Computed values

With AM05, we obtain for tetragonal Ga5FeU in P4/mmm, tetragonal a density of states within about 0.2 eV of the Fermi level of 0.902 states/eV per atom, a spin polarisation near the Fermi level of 1.43 % and a largest spin moment on one atom of 1.189 μB.
Calculations on rhombohedral AlCu2Sr2 in R-3m, rhombohedral (biaxially strained by -2.4% in the (0001) plane) with HSE06 yield a density of states within about 0.2 eV of the Fermi level of 0.507 states/eV per atom.
Calculations on monoclinic Mo4ZrHfO16 in C2, monoclinic (biaxially strained by -1% in the (001) plane) with r2SCAN yield a volume of 12.8 Å³ per atom.
With HLE16, we obtain for cubic SnS2 in Fd-3m, cubic (strained +2.4% in shear between [001] and [110]) (remark: doubtful) a hole mass (harmonic mean over directions) of 1.294 m_e.
Calculations on monoclinic WZn2O4 in C2/c, monoclinic with PBEsol yield an electron effective mass of 0.66 electron masses.
With HSE06, we obtain for orthorhombic SnCaS3 in Cmcm, orthorhombic (in the unit cell of SrSnS3) a calculated smallest direct gap of 1.256 eV. Experiment gives SnCaS3 (orthorhombic, Pnma) a band gap of 1.72 eV (film).
Calculations on tetragonal Au7Co in I4/mmm, tetragonal with EAM (force field) (remark: not the ground state) yield a volume of 16.2 Å³ per atom.
Calculations on AlB2-type CrB2 (biaxially strained by -1% in the (0001) plane) with AM05 yield a calculated band gap of 0.00 eV. In experiments on unstrained CrB2 (P6/mmm), the band gap is 0 eV (a metal, no gap).